Computed values

Q: What does GGA-PBEsol give for V3HfSiC2 (Cmcm, orthorhombic)?
A: The atomic volume is 11.8 Å3/atom.

Task: estimate the EAM (force field) result for WCu3 (Fm-3m) (-2.4% biaxial strain in the (001) plane).
Answer: atomic volume 13.2 Å3/atom

Task: estimate the r²SCAN result for HfGa2-type Al2Ti (-1.6% biaxial strain in the (100) plane).
Answer: atomic volume 15.3 Å3/atom
In the lab, unstrained Al2Ti (Cmmm) shows a volume of 16.09 Å³/atom (diffraction).

Task: estimate the r²SCAN result for SnC (P63mc) (-0.8% uniaxial strain along [11-20]).
Answer: atomic volume 16.0 Å3/atom

Q: What does GGA-PBEsol give for Al8Cu (I4/mmm, tetragonal)?
A: The atomic volume is 15.5 Å3/atom.

Task: estimate the SevenNet-0 (machine-learned potential) result for BaNiTe2O8 (R-3).
Answer: atomic volume 15.3 Å3/atom

Task: estimate the HSE result for PtPd5 (P-62m, hexagonal).
Answer: atomic volume 15.0 Å3/atom

Task: estimate the rVV10 result for C2F3N (Cmc21, orthorhombic) (at 3 GPa).
Answer: atomic volume 11.9 Å3/atom

Task: estimate the GGA-PBEsol result for W4BC (P2/c, monoclinic) (+1.5% biaxial strain in the (100) plane).
Answer: atomic volume 12.8 Å3/atom

Q: What does BEEF-vdW give for Pb2CaNBi (P4/mmm, tetragonal)?
A: The atomic volume is 26.6 Å3/atom.

Task: estimate the PET-MAD-S 1.6+D3(BJ) (machine-learned potential) result for AsS2 (C2).
Answer: atomic volume 23.8 Å3/atom

Task: estimate the GGA-PBEsol result for Bi2Ba2O7 (C2/m, monoclinic) (-3.6% biaxial strain in the (010) plane).
Answer: atomic volume 20.8 Å3/atom

Q: What does MACE-MPA-0 (machine-learned potential) give for Mn5Co6Si (Immm)?
A: The atomic volume is 11.6 Å3/atom.

Q: What does PET-OMat-S (machine-learned potential) give for PdPt2NiSi4 (Pm, monoclinic)?
A: The atomic volume is 14.5 Å3/atom.

Task: estimate the MACE-MPA-0 (machine-learned potential) result for Co2PtNi2Al3 (Pmm2).
Answer: atomic volume 12.3 Å3/atom

Q: What does vdW-DF3-opt1 give for Zn2CuAu (Pmmn, orthorhombic) (-2.4% biaxial strain in the (001) plane)?
A: The atomic volume is 13.8 Å3/atom.
As measured, unstrained Zn2CuAu (Fm-3m) has a volume of 14.38 Å³/atom (diffraction).

Q: What does GGA-PBEsol give for KNaCu2C4 (P4/mmm)?
A: The atomic volume is 19.9 Å3/atom.

Task: estimate the MACE-MPA-0 (machine-learned potential) result for Sn7Si2C3 (P3m1) (at 2 GPa).
Answer: atomic volume 21.0 Å3/atom

Q: What does OFR2 give for TiY4P5 (I4/m, tetragonal)?
A: The atomic volume is 20.8 Å3/atom.

Q: What does r2SCAN+rVV10 give for FeC4O4 (Ibam) (+1% uniaxial strain along [100])?
A: The atomic volume is 13.7 Å3/atom.

Task: estimate the GGA-PBEsol result for Zn4Pb3CdSe8 (P3m1, trigonal).
Answer: atomic volume 27.8 Å3/atom

Task: estimate the GGA-PBEsol result for Ni2Fe (Pnma, orthorhombic).
Answer: atomic volume 10.7 Å3/atom

Q: What does GGA-PBEsol give for Tl8RhU2 (P4/mmm, tetragonal)?
A: The atomic volume is 25.7 Å3/atom.

Task: estimate the PBEsol+U result for TiSrO3 (P4mm, tetragonal) (remark: doubtful).
Answer: atomic volume 11.9 Å3/atom
In experiments on TiSrO3 (Pm-3m), the volume is 11.91 Å³/atom (diffraction).

Q: What does rVV10 give for C20H20F6O4PS12 (P-1, triclinic)?
A: The atomic volume is 11.7 Å3/atom.
In the lab, it shows a volume of 12.20 Å³/atom (293 K, diffraction).

Task: estimate the AM05 result for CsCl-type InRh (+1% biaxial strain in the (110) plane).
Answer: atomic volume 16.3 Å3/atom
In experiments on unstrained InRh (Pm-3m), the volume is 16.32 Å³/atom (diffraction).

Q: What does r2SCAN+rVV10 give for ZrWS2Se2 (P3m1, trigonal)?
A: The atomic volume is 21.9 Å3/atom.

Task: estimate the HSE result for ZnCuPtSr (R3m, rhombohedral).
Answer: atomic volume 21.9 Å3/atom

Q: What does GGA-PBEsol give for Pb5Ge3O8 (Cm, monoclinic)?
A: The atomic volume is 17.0 Å3/atom.

Task: estimate the r2SCAN0 result for MoGe2 (P6222) (-1.5% biaxial strain in the (0001) plane).
Answer: atomic volume 14.3 Å3/atom
As measured, unstrained MoGe2 (Pnma) has a volume of 15.65 Å³/atom (diffraction).

Task: estimate the B3LYP result for NaBaZnBi (F-43m).
Answer: atomic volume 34.8 Å3/atom

Q: What does HSE give for 6H-ZnS?
A: The atomic volume is 19.9 Å3/atom.
Experiment gives ZnS (4-layer polytype, P63mc) a volume of 19.81 Å³/atom (diffraction).